Calculated properties

Crystal & Symmetry & System & Theory & Remark & Result & experiment \\
\hline
Tl3GaAl4 & R-3m & - & GGA-PBEsol & doubtful: the cell and its end members may not have kept one structure & mixing energy relative to GaAl and TlAl in the R-3m structure 45.53 meV/atom & - \\
K2NiO2 & I4/mmm & H substituting for O, under -1% of biaxial strain in the (001) plane, 1 in 10 & PBE+U & - & net magnetic moment of the simulation cell (spin only) 9 μ_B; largest on-site spin moment 1.401 μ_B & - \\
InGaSeTe(1 0 0) slab & C2 & 12.7 Å thick film & HSE06@PBE & - & calculated bandgap 1.26 eV & - \\
MgZn2O3 & P3m1 & neutral Zn vacancy (site 2 of 4), 36-atom cell & GGA-PBE & doubtful: the moment doesn't fit the electron count, so bands are partly filled on this k-mesh & net magnetic moment of the simulation cell (spin only) 1.756 μ_B; largest on-site spin moment 0.346 μ_B & - \\
WN & - & (10-10)-cut slab, thickness t ≈ 8 Å & GGA-PBE & - & cell length a 2.916 Å; unit-cell parameter b 6.454 Å; average nearest-neighbor distance ⟨dNN⟩ 1.985 Å; separation of the outermost nuclei along the surface normal 5.987 Å & - \\
Cd2Zn3S4Se & R3m & neutral Se interstitial, 40-atom cell, from the pure elements & r2SCAN+D4 & - & formation energy 1.99 eV & - \\
C54 TiSi2 & - & Nb_Ti center, 25% Nb doping & GGA-PBE & - & DOS within ~0.4 eV of EF 0.292 states/eV per atom & - \\
InGaAs2 & P3m1 & (11-20) surface, 4.1 Å film & r²SCAN & - & E_vac − E_VBM 5.67 eV & - \\
InAlGa2O6 & P1 & In_Ga^{×} center (site 2 of 2), 30-atom supercell, referenced to the pure elements & r²SCAN & - & formation energy 0.95 eV & - \\
Al2PSb(11-20) slab & R3m & 4.1 Å thick film & GGA-PBE & - & γ_surf 0.46 J m⁻² & - \\
Hf2TaC3 & Immm & - & GGA-PBE & - & mean interatomic distance between hafnium and its 6 nearest neighbouring atoms 2.302 Å & - \\
YNbO4 & P2_1 & - & HSE06@PBE & - & calculated largest energy gap near the Fermi level 4.704 eV; calculated E_LUMO − E_HOMO 4.704 eV & YNbO4 (C2/c): optical gap = 4.4 eV (at an unstated temperature, from Tauc plots of transmittance, on a single crystal) \\
Tl2CdSnTe4 & I-42m & (100) surface, 8.7 Å film & r2SCAN+rVV10 & - & E_vac − E_VBM 5.68 eV & - \\
InGaN2(1 1 0) slab & I-42d & 6.8 Å thick film & GGA-PBE & - & E_vac − E_VBM 5.38 eV & - \\
trigonal Se & P3_221 & v_Se^{×} center, 27-atom supercell, referenced to the pure elements & PET-OMat-S (machine-learned potential) & doubtful: it includes the strain energy of another functional's geometry & formation energy 0.86 eV & - \\
B2Al3P4As & R3m & O substituting for P (site 2 of 4), 1 in 16 & r²SCAN & doubtful & substitution energy -2.54 eV & - \\
VSnSe3S & - & nanosheet & MACE-MPA-0 (machine-learned potential) & doubtful: the cell and its end members may not have kept one structure & ΔE_mix vs. isostructural 2D VSnSe4 and 2D VSnS4 -1.838 meV/atom & - \\
CaMgFeH6 & F-43m & Al_Fe center, substituted fraction x = 1/4 & r²SCAN & - & cell length a 6.768 Å; average distance from the impurity site to the 6 nearest atoms 1.702 Å; atomic volume change ΔΩ/Ω0 3.795 % & - \\
Ta2Pt2S6TeSe & - & sheet & revPBE & doubtful & work function 4.87 eV & - \\
MgZn2S3 & P3m1 & neutral Zn vacancy (site 2 of 2), 24-atom cell & DFT-LDA & doubtful & net magnetic moment of the simulation cell (spin only) 0.000 μ_B & - \\
PdAuSn2(11-20) slab & P-3m1 & 6.2 Å thick film & GGA-PBE & - & work function 4.03 eV & - \\
HP3-SiS2(1 1 0) slab & - & 5.7 Å thick film & PBE+D3(BJ) & - & E_vac − E_VBM 6.62 eV & - \\
SnGe3SSe3 & Pm & As_Se center (next to 2 Ge and 1 Sn), substituted fraction x = 1/12 & rVV10 & - & cell length a 4.520 Å; unit-cell parameter b 3.940 Å; unit-cell edge length c 11.28 Å; average distance from the impurity site to the 3 nearest atoms 2.675 Å; atomic volume change ΔΩ/Ω0 -0.709 % & - \\
rock-salt LiCl(1 1 0) slab & - & 14.6 Å thick film & RPBE & - & calculated smallest valence-to-conduction band gap at the same k-point 5.226 eV & bulk LiCl (rock salt, Fm-3m): band gap = 9.4 eV (mostly low-temperature values) \\
WAu3 & Fm-3m & - & GGA-PBEsol & - & average nearest-neighbor distance ⟨dNN⟩ 2.794 Å; cell length a 6.451 Å; mean interatomic distance between tungsten and its 8 nearest neighbouring atoms 2.794 Å; mean interatomic distance between gold and its 8 nearest neighbouring atoms 2.794 Å & - \\
ZrTiSi4(0 1 0) slab & Amm2 & 7.2 Å thick film & PET-OMat-S (machine-learned potential) & - & γ_surf 1.81 J m⁻² & - \\
RbBiF6 & R-3 & neutral F interstitial, under +2% of biaxial strain in the (0001) plane, 24-atom cell & GGA-PBEsol & - & net magnetic moment of the simulation cell (spin only) 1 μ_B; largest on-site spin moment 0.450 μ_B & - \\
Ag & - & (0001) film, about 12 Å thick, with In for the outermost Ag & GGA-PBE & - & work function 3.82 eV & - \\
InGa2As2Sb & P3m1 & - & PET-OMAD-S (machine-learned potential) & - & B0 54 GPa & - \\
CdMgZn2O4 & Amm2 & - & DFT-LDA & doubtful: it includes the strain energy of another functional's geometry & mixing energy relative to CdZn3O4 and CdMg3O4 in the Amm2 structure -3.458 meV/atom & - \\
YAlO3(11-20) slab & R-3c & 7.9 Å thick film & DFT-LDA & - & E_vac − E_VBM 6.83 eV & - \\
Al4N3P & P-43m & N_P^{×} center, supercell size: 64 atoms & HSE & - & calculated largest energy gap near the Fermi level 0.901 eV; calculated E_LUMO − E_HOMO 0.901 eV & - \\